1. half-Heusler SnAuSc (F-43m), ε_[001] = +3%, uniaxial: HSE calculated smallest direct gap 1.623 eV
2. monoclinic HfO2 (P21/c), sheared by +1.8% between the [001] and [010] axes: PBE0@PBE calculated smallest direct gap 6.676 eV [measured: unstrained HfO2 (monoclinic, P21/c): smallest direct gap = 5.61 eV (powder, 300 K, diffuse reflectance)]